Calculated properties

## CuYTe2 in P3m1
r2SCANh results
atomic volume: 28.3 Å^3/atom

## VFe2LiO6 in R3
r2SCAN+U results
atomic volume: 9.9 Å^3/atom

## TiLa2N2S2 in Fmm2
r2SCAN+rVV10 results
atomic volume: 17.5 Å^3/atom

## KLiTe in P4/nmm
PBE results
atomic volume: 30.5 Å^3/atom
measured: volume = 30.12 Å³/atom (diffraction)

## LuNi2IrB2 in Cmmm
r²SCAN results
atomic volume: 11.5 Å^3/atom

## Cr2BaF7 in C2
r²SCAN results
atomic volume: 13.4 Å^3/atom

## Pt2NiFe in P4/mmm
r2SCAN+rVV10 results
atomic volume: 13.4 Å^3/atom

## ordered Cs0.5Li0.5ClO4 in C2
HSE06 results
atomic volume: 17.8 Å^3/atom

## AgBiSe2 in P21/m
r2SCAN+rVV10 results
atomic volume: 26.6 Å^3/atom
measured: AgBiSe2 (R-3m): volume = 24.77 Å³/atom (diffraction)

## SrEu(CO3)2 in Pm
r2SCAN+rVV10 results
atomic volume: 12.9 Å^3/atom

## AlBa2AsO6 in Fm-3m
r²SCAN results
atomic volume: 11.8 Å^3/atom

## MnSeS in Pmn2_1
r²SCAN results
atomic volume: 20.5 Å^3/atom

## B2 InY
PBE results
atomic volume: 26.7 Å^3/atom
measured: volume = 27.65 Å³/atom (diffraction)

## H2POI3 in Cm
optB86b-vdW results
atomic volume: 25.6 Å^3/atom

## Au2CsSb in P4/nmm
r2SCAN+rVV10 results
atomic volume: 33.4 Å^3/atom

## PbCsI2Br perovskite in P4/mmm
r2SCAN+rVV10 results
atomic volume: 46.4 Å^3/atom
measured: PbCsI2Br (P21/m): volume = 48.16 Å³/atom (295 K, diffraction)

## Cs3Zr2F11 in I4/mmm
r²SCAN results
atomic volume: 22.3 Å^3/atom

## Ta2BaKS6 in P-3m1
PBEsol results
atomic volume: 23.1 Å^3/atom

## In2Fe3Ag5S10 in Pm
r2SCAN+rVV10 results
atomic volume: 21.9 Å^3/atom

## InSr3As3 in Pnma
r2SCAN+rVV10 results
atomic volume: 29.2 Å^3/atom

## Zr2TiSe2S4 in P-3m1
r2SCAN+D4 results
atomic volume: 23.0 Å^3/atom

## TaAgK2S4 in Fddd
r2SCAN+rVV10 results
atomic volume: 27.0 Å^3/atom
measured: volume = 27.69 Å³/atom (diffraction)

## CrMnO4 in I4_1/a
r2SCANh results
atomic volume: 9.2 Å^3/atom
measured: CrMnO4 (Cmcm): volume = 12.84 Å³/atom (298 K, diffraction)

## Fe2Tl3Cl9 in P-3m1
r2SCAN+U+rVV10 results
atomic volume: 24.6 Å^3/atom